{"compound": "zinc-blende InP", "space_group": "F-43m", "experiment": "bulk modulus 71 GPa (from measured elastic constants)", "method": "PBEsol", "bulk modulus B [GPa]": 66}
{"compound": "zinc-blende GaP", "space_group": "F-43m", "experiment": "smallest direct gap 2.77 eV (E0 transition)", "method": "GW (G0W0 from PBE)", "computed Eg (direct) [eV]": 2.751}
{"compound": "osbornite (TiN)", "experiment": "volume 9.51 Å³/atom (diffraction)", "method": "GFN1-xTB (tight binding)", "atomic volume [A^3/atom]": 9.2}
{"compound": "Be", "space_group": "P63/mmc", "experiment": "volume 8.11 Å³/atom (diffraction)", "method": "PBE", "atomic volume [A^3/atom]": 8.0}
{"compound": "RbN2", "space_group": "I4/mmm", "system": "on the lattice of RbO2", "method": "PBE+D3", "single-crystal elastic constant C44 [GPa]": 3.56}
{"compound": "T2-MgAl2C2", "system": "-0.8% biaxial strain in the (11-20) plane", "method": "PBEsol", "bulk modulus B [GPa]": 145}
{"compound": "cubic perovskite ScRh3B", "experiment": "volume 13.56 Å³/atom (diffraction)", "method": "PBE", "atomic volume [A^3/atom]": 14.1}
{"compound": "TiMoSi", "space_group": "I41md", "method": "LDA", "atomic volume [A^3/atom]": 15.5}
{"compound": "TiNb2C", "space_group": "P63/mmc", "method": "LDA", "DOS near EF (about ±0.2 eV) [states/eV per atom]": 1.079}
{"compound": "LiH", "space_group": "Fm-3m", "experiment": "volume 8.16 Å³/atom (diffraction)", "method": "PET-OMAD-S (machine-learned potential)", "atomic volume [A^3/atom]": 7.8}
{"compound": "hcp Ag", "system": "started as hcp", "method": "MEAM (force field)", "ΔE vs. FCC [meV/atom]": 4.61}
{"compound": "B2 ScMg", "space_group": "Pm-3m", "method": "r2SCAN", "λe-ph": 0.315, "electron mean free path (EMFP) at room temperature [nm]": 5.400}
{"compound": "cubic ReO3", "space_group": "Pm-3m", "system": "+2.4% biaxial strain in the (001) plane", "experiment": "unstrained ReO3 (Pm-3m): volume 13.02 Å³/atom (diffraction)", "method": "PBEsol", "atomic volume [A^3/atom]": 13.7}
{"compound": "beta-brass (CuZn)", "system": "+1% biaxial strain in the (111) plane", "method": "PBEsol", "remark": "without LO-TO splitting", "highest optical phonon frequency at Γ [1/cm]": 214}
{"compound": "Al4P3N", "space_group": "P-43m", "method": "PBEsol", "ΔHf [eV atom⁻¹]": -0.64}
{"compound": "ordered Rb0.25Na0.75Br", "space_group": "Pm-3m", "method": "HSE06@PBE", "computed bandgap energy [eV]": 4.87}